| Crystal | Symmetry | System | Functional | Result | experiment |
|---|---|---|---|---|---|
| Sc4ZnN3 | P63/mmc | carbon atom occupying a nitrogen lattice site (C(N)) (site 2 of 2), with 5.56% carbon | r²SCAN | electronic DOS in a window of about ±0.4 eV centered on the Fermi energy 0.374 states/eV per atom | - |
| Au2Al | - | (110) film, about 8 Å thick | HSE06 | calculated band gap 0.00 eV | - |
| SrZrAs2O8 | C2/m | - | PBEsol | Voigt–Reuss–Hill shear modulus 34.16 GPa; polycrystalline Young's modulus (Hill) 84.26 GPa; νH 0.233; polycrystalline longitudinal elastic wave velocity vl 4.823 km/s; aggregate shear-wave velocity VS 2.844 km/s; elastic Debye temperature θD 380.8 K | - |
| ScPdAuCu | I-4m2 | silver atom occupying a palladium lattice site (Ag(Pd)), on 1 of 8 sublattice sites | r²SCAN | electronic DOS in a window of about ±0.4 eV centered on the Fermi energy 0.377 states/eV per atom | - |
| BaMgF4 | Cmc21 | zinc atom occupying a magnesium lattice site (Zn(Mg)), on 1 of 4 sublattice sites | HSE06 | calculated widest DOS gap near the Fermi level EF 8.374 eV; calculated occupied-unoccupied gap 8.374 eV | undoped BaMgF4 (Cmc21): optical gap 9.5 eV (absorption onset from transmission and excitation spectra) |
| TiCuAl | I4mm | Ag substituting for Cu, 1 in 9 | HSE06 | electronic DOS in a window of about ±0.4 eV centered on the Fermi energy 0.457 states/eV per atom | - |
| Y2GaSnGe | P21/m | neutral gallium vacancy (V(Ga)), simulation box of 30 atoms | HSE06 | electronic DOS in a window of about ±0.4 eV centered on the Fermi energy 0.407 states/eV per atom | - |
| Sc6PtSe2(10-10) surface | P-62m | 6.5 Å thick film | optB88-vdW | work function 3.25 eV | - |